Computed values

When SnSiO4 (P-421m) is calculated with PBE0@PBE, the calculated direct band gap is 4.654 eV.

We ran DFT-PBE on carborundum (SiC) (P3m1) and found that its average DOS within approximately ±0.4 eV of the Fermi level is 0.249 states/eV per atom.

When MgZn3O4 (magnesium zinc oxide) (P3m1) (-0.5% isotropic strain within the (0001) plane) is calculated with optB88-vdW, the calculated band gap is 1.2 eV. Experimentally, Mg0.25Zn0.75O (alloy, wurtzite, P63mc) has a band gap of 3.8 eV (film, 300 K, optical absorption).

We ran DFT-PBE on intermetallic Fe2Ni (I4/mmm) (at p = 3 GPa) and found that its (V − V_0)/V_0 is -1.755 %.

When monoclinic hafnium(IV) oxide (+1.5% isotropic strain within the (001) plane) is calculated with DFT-PBEsol, the strain energy is 6.543 meV atom⁻¹ and the average in-plane stress (tensile positive) is 6.349 GPa.

We ran PBE+D3 on AgInTe2 (R-3m) and found that its average DOS within approximately ±0.2 eV of the Fermi level is 0.528 states/eV per atom and its average electron speed at the Fermi level is 6.402 10⁵ m/s.

When CdAl2CSi (P3m1) (at 3 GPa) is calculated with DFT-PBEsol (remark: doubtful), the average DOS within approximately ±0.2 eV of the Fermi level is 0.342 states/eV per atom.

We ran DFT-PBEsol on PtNiGe2 (P21/c) (-2.4% uniaxial strain along [001]) and found that its lattice parameter a is 7.194 Å, its cell length b is 5.972 Å, its lattice constant c is 5.421 Å, its crystal density is 11.38 g/cm³, its mean distance to the closest neighbouring atom is 2.378 Å and its shortest Ni–neighbor distance in the first coordination shell is 2.347 Å.

When MgZnO2 (magnesium zinc oxide) (Pmmn) (uniaxially strained by +3.6% along [001], zero transverse strain) is calculated with DFT (r2SCAN), the mean distance to the closest neighbouring atom is 2.118 Å, the shortest O–neighbor distance in the first coordination shell is 2.117 Å and the distance from O to its farthest first-shell neighbor is 2.191 Å.

We ran DFT-PBEsol on MgMn4S6 (magnesium manganese sulfide) (R-3) and found that its average DOS within approximately ±0.4 eV of the Fermi level is 0.574 states/eV per atom, its spin polarization near the Fermi level is -1.10 % and its largest atomic spin magnetic moment is 3.147 Bohr magnetons.

When Y6ScInN8 (C2/m) is calculated with DFT (LDA), the formation energy per atom is -1.9 eV/atom.

When Al6GaSbAs6 (Imm2) is calculated with DFT-PBE, the crystal density is 3.890 g/cm³, the mean distance to the closest neighbouring atom is 2.504 Å, the lattice parameter a is 4.110 Å, the cell length b is 4.110 Å, the lattice constant c is 40.57 Å and the ⟨d_NN⟩ (Sb site, 4-fold coordination) is 2.635 Å.

When rock salt thallium monoiodide (+1% biaxial strain in (001), no Poisson relaxation) is calculated with DFT-PBE, the wavenumber of the lowest-lying optical phonon at the Brillouin zone centre (negative if imaginary) is 35.93 cm-1 and the direction-averaged optical dielectric constant is 5.375. Measurements on unstrained TlI (Cmcm) find an electronic permittivity of 7.7 (square of refractive index, labelled sodium D line).

We ran rVV10 on alpha-tin(II) oxide and found that its calculated direct band gap is 2.026 eV. In the lab, SnO (P4/nmm) shows a smallest direct gap of 2.5 eV.

When cubic perovskite barium metatitanate (under uniaxial strain of +2% in the [001] direction) is calculated with PET-MAD-S 1.6+D3(BJ) (machine-learned potential), the cell volume per atom is 13 A^3/atom. As measured, unstrained BaTiO3 (Pm-3m) has a volume of 12.86 Å³/atom (diffraction).

When HfTi3N4 (hafnium titanium nitride) (Pm-3m) is calculated with DFT-PBE (remark: doubtful: it includes the strain energy of another functional's geometry), the formation energy per atom is -1.6 eV/atom.

We ran DFT-PBE on brookite (titanium(IV) oxide) and found that its calculated band gap is 2.4 eV. In experiments on it, the band gap is 3.0 eV (brookite).

When InGaS2 (indium gallium sulfide) (P-6m2) (at p = 1.5 GPa) is calculated with PET-MAD-S 1.6+D3(BJ) (machine-learned potential), the cell volume per atom is 23 A^3/atom.

When zinc germanium dinitride (ZnGeN2) (R3m) (at p = 7.5 GPa) is calculated with DFT-PBEsol, the cell volume per atom is 11 A^3/atom. In experiments on ZnGeN2 (Pna21) at ambient pressure, the volume is 11.40 Å³/atom (diffraction).

When AlGaNSb (R3m) is calculated with DFT (LDA), the average DOS within approximately ±0.2 eV of the Fermi level is 0.191 states/eV per atom.

When IrPt3GeSi3 (Pm) is calculated with DFT-PBE, the ⟨d_NN⟩ (Ir site, 10-fold coordination) is 2.689 Å.

When PtTiSe2Te2 (P-3m1) (at p = 2 GPa) is calculated with WC, the average DOS within approximately ±0.2 eV of the Fermi level is 0.588 states/eV per atom, the spin polarization near the Fermi level is 38.82 % and the largest atomic spin magnetic moment is 0.263 Bohr magnetons.

We ran DFT (r2SCAN) on Pb3ZrTi2O9 (Pm) (-1.5% uniaxial strain along [010]) (remark: doubtful) and found that its direction-averaged hole mass m_h (harmonic mean) is 0.567 m₀.

When a 2D sheet of germanium (Ge) is calculated with DFT-PBE, the average DOS within approximately ±0.2 eV of the Fermi level is 0.188 states/eV per atom.

When CoZnO3 (cobalt zinc oxide) (R-3) (under uniaxial strain of +0.5% in the [0001] direction) is calculated with DFT-PBEsol, the ⟨ε_⊥⟩ is -0.126 %.

When yttrium sesquioxide (Y2O3) (R-3c) is calculated with PET-MAD-S 1.6 (machine-learned potential), the cell volume per atom is 15 A^3/atom. When Y2O3 (Ia-3) is measured, the volume is 14.87 Å³/atom (diffraction).

We ran EAM (force field) on intermetallic FePtPdNi (P2/m) (under uniaxial strain of +4.5% in the [100] direction) and found that its strain energy is 11.44 meV atom⁻¹ and its σ (uniaxial, tension positive) is 6.619 GPa.

We ran DFT-PBEsol on a 2D sheet of NbSSe (uniaxial strain ε_yy = +3%, y in-plane and ⊥ shortest lattice vector) and found that its mean distance to the closest neighbouring atom is 2.501 Å, its vertical height h between the lowest and highest atoms is 3.199 Å, its shortest S–neighbor distance in the first coordination shell is 2.453 Å, its distance from S to its farthest first-shell neighbor is 2.473 Å and its resulting in-plane strain in the transverse direction is -0.917 %.

We ran MACE-MPA-0 (machine-learned potential) on Cd2SeTe (P-6m2) and found that its cell volume per atom is 26 A^3/atom.

When a 2D sheet of WMoS4 (tungsten molybdenum sulfide) is calculated with DFT-PBE, the calculated band gap is 1.7 eV.

We ran DFT-PBEsol on tantalum(III) nitride (TaN) (P63/mmc) (remark: doubtful) and found that its average electron speed at the Fermi level is 5.358 10⁵ m/s and its ΔE relative to the WZ phase is -231.4 meV atom⁻¹.

When intermetallic Ag5CdSn2 (Pmm2) (under uniaxial strain of +1% in the [100] direction) is calculated with DFT-PBEsol, the calculated band gap is 0.0 eV.